Calculated properties

compound & symmetry & case & method & result & experiment \\
\hline
trigonal hafnium tin sulfide HfSn$_{2}$S$_{6}$ & P-31m, No. 162 & nanosheet, 1 layer thick & HSE06+D3 & E$_{vac}$ − E$_{CBM}$ 5.53 eV & - \\
orthorhombic SnCs$_{2}$BrI$_{3}$ & Immm, No. 71 & (100) slab, 11.5 Å slab & AM05 & valence band maximum below the vacuum level 4.45 eV & - \\
tetragonal potassium nickel oxide K$_{2}$NiO$_{2}$ & I4/mmm, No. 139 & - & LDA+U & highest spin moment of any atom 1.365 Bohr magnetons & - \\
hexagonal tantalum diboride & - & - & PBEsol & cell volume per atom 9.0 Å^3/atom & volume = 8.81 Å³/atom (diffraction) \\